Computed values

formula  symmetry  system  functional  remark  result  experiment
BeZnSe2  Pna21  selenium-site bismuth (BiSe) (site 1 of 2), 1 out of 16  HSE06  -  calculated widest band gap in the vicinity of the Fermi level 1.795 eV; calculated electronic gap between occupied and empty levels 0.710 eV; M_tot per cell 1 Bohr magnetons; largest atomic spin magnetic moment 0.189 Bohr magnetons  -
MgCdSSe  Pmc21  selenium-site arsenic (AsSe), 1 out of 8  DD-r²SCANH  -  calculated widest band gap in the vicinity of the Fermi level 2.023 eV; calculated electronic gap between occupied and empty levels 2.023 eV; M_tot per cell 1 Bohr magnetons; largest atomic spin magnetic moment 0.471 Bohr magnetons  -
minium (lead tetroxide)  -  oxygen-site bromine (BrO) (site 1 of 2), 1 out of 16  AM05  -  calculated widest band gap in the vicinity of the Fermi level 0.912 eV; calculated electronic gap between occupied and empty levels 0.000 eV  undoped Pb3O4 (red lead, P42/mbc): band gap = 2.14 eV
Cd3ZnSn2O8  Imm2  tin-site antimony (SbSn), 1 out of 4  rMS-RPBEl  -  calculated widest band gap in the vicinity of the Fermi level 0.480 eV; calculated electronic gap between occupied and empty levels 0.000 eV  -
KLaTi2O6  Amm2  -  HSE06  -  calculated widest band gap in the vicinity of the Fermi level 3.422 eV; calculated electronic gap between occupied and empty levels 3.422 eV  -
BaMgGe  P213  neutral native magnesium interstitial (Mg_{i}), periodic cell with 24 atoms  DD-RSH-CAM+SOC  -  calculated widest band gap in the vicinity of the Fermi level 0.244 eV; calculated electronic gap between occupied and empty levels 0.000 eV  -
BaCa2MgSe4  Cmcm  Br substituting for Se (next to 4 Ca), 1 in 16  HSE06  -  calculated widest band gap in the vicinity of the Fermi level 2.805 eV; calculated electronic gap between occupied and empty levels 0.000 eV  -
Hg2GeSiP4  I-4  Te substituting for P, 1 in 20  HSE06  doubtful: the k-mesh, or the interpolation on it, may be too coarse  calculated widest band gap in the vicinity of the Fermi level 1.228 eV  -
BaFeTeO6  P312  -  HSE06  doubtful  calculated widest band gap in the vicinity of the Fermi level 2.799 eV  -
tin(IV) selenide  -  selenium-site bismuth (BiSe) in a sheet, 1 out of 24  TASK  -  calculated widest band gap in the vicinity of the Fermi level 0.950 eV; calculated electronic gap between occupied and empty levels 0.000 eV  -
W2Mo2S5Te3  Pm  tellurium-site bismuth (BiTe) (site 1 of 3), 1 out of 6  HSE06+D3(BJ)  -  calculated widest band gap in the vicinity of the Fermi level 0.458 eV; calculated electronic gap between occupied and empty levels 0.000 eV  -
Ag2VAsO6  P-1  Cd substituting for Ag (3-fold site), 1 in 8  r2SCAN  -  calculated widest band gap in the vicinity of the Fermi level 1.121 eV; calculated electronic gap between occupied and empty levels 0.260 eV  -
RuSeTe  P213  -  HSE06  -  calculated widest band gap in the vicinity of the Fermi level 1.231 eV; calculated electronic gap between occupied and empty levels 1.231 eV  -
antiperovskite Sr3NBi  -  -  evGW0@r²SCAN  -  calculated widest band gap in the vicinity of the Fermi level 0.370 eV; calculated electronic gap between occupied and empty levels 0.370 eV  band gap = 0.89 eV (powder, diffuse reflectance)
PtS2O8  C2/m  neutral interstitial copper (Cu_{i}), periodic cell with 33 atoms  rVV10  doubtful  calculated widest band gap in the vicinity of the Fermi level 0.926 eV  -
Sb4O5Br2  P21/c  antimony-site lead (PbSb) (4-fold site), dopant: Pb, 6.25%  PBEsol  -  calculated widest band gap in the vicinity of the Fermi level 2.300 eV; calculated electronic gap between occupied and empty levels 0.000 eV  undoped Sb4O5Br2 (P21/c): band gap = 3.4 eV (powder, UV-vis absorption edge)